Computed values

C2Cl4N3P (Cmcm), at 8 GPa | DD-PBE0 | calculated band gap E_g 5.3 eV
Cu2HfRh4Si (#123) | HSEsol+SOC | calculated band gap E_g 0.0 eV
O3SZn4 (#121), +1.6% strain applied along the [110] axis | TASK | calculated band gap E_g 2.1 eV
PdTa (#129), +2% strain applied along the [100] axis | MS-PBEl | calculated band gap E_g 0.0 eV
NbTaTl2Zn4 (#123), (110) biaxial strain, ε = -0.5% | DFT (PBEsol) | calculated band gap E_g 0.0 eV
F6Ni2Pb (#162) | HSE06 hybrid DFT | calculated band gap E_g 5.4 eV
MoS3 (#63) | optB86b-vdW+U | calculated band gap E_g 0.0 eV
Mo3S7SeTa (#8) | PBEsol+DMFT | calculated band gap E_g 0.0 eV
Ni2CuSe6 (C2/m), -2% uniaxial strain along [010] | r2SCAN meta-GGA (remark: doubtful: it relaxed to a cell whose proportions differ from the given one's by over 8%) | calculated band gap E_g 0.0 eV
Pd3TeSSe4 (P3m1) | DFT-LDA | calculated band gap E_g 0.0 eV
Ca3NiMnO6 (R-3c), -1.2% biaxial strain in the (11-20) plane | r2SCAN meta-GGA (remark: not the ground state) | calculated band gap E_g 2.2 eV
Cu2O4ScY (#164), (0001) biaxial strain, ε = -3.6% | B3PW91 | calculated band gap E_g 4.1 eV
TaSn2Pt2Se10 (P-3m1), -0.8% uniaxial strain along [1-100] | SCAN+rVV10 | calculated band gap E_g 0.0 eV
La2Zn5Ga3 (P-4m2) | r2SCAN+SOC | calculated band gap E_g 0.0 eV
C14H4S12 (#2), 4 GPa | rVV10 | calculated band gap E_g 0.7 eV
ordered ZrSe0.5S0.5 (#40) | optB88-vdW | calculated band gap E_g 0.0 eV
HgSe3Zn2 (#1) | DD-r2SCANH | calculated band gap E_g 1.1 eV
KCdCO3H (#187) | r2SCAN+D3(BJ) | calculated band gap E_g 2.0 eV
CsCl-type CoGa, (111) biaxial strain, ε = -0.75% | r2SCAN+rVV10 | calculated band gap E_g 0.0 eV
La4Se3Si3Y2 (#12) | HSE06 hybrid DFT | calculated band gap E_g 0.0 eV
Fr2SnH6 (P-3m1) | DFT-LDA | calculated band gap E_g 0.9 eV
cubic Mg2Si, +0.8% strain applied along the [111] axis | GW (G0W0@PBE) | calculated band gap E_g 0.6 eV [expt.: unstrained Mg2Si (Fm-3m): band gap = 0.79 eV]
FLaS (#129), (001) biaxial strain, ε = -0.5% | HSE06 hybrid DFT | calculated band gap E_g 2.2 eV [expt.: unstrained FLaS (P4/nmm): band gap = 2.71 eV (powder, diffuse reflectance)]
AgCaITe (#166) | B3PW91 | calculated band gap E_g 3.2 eV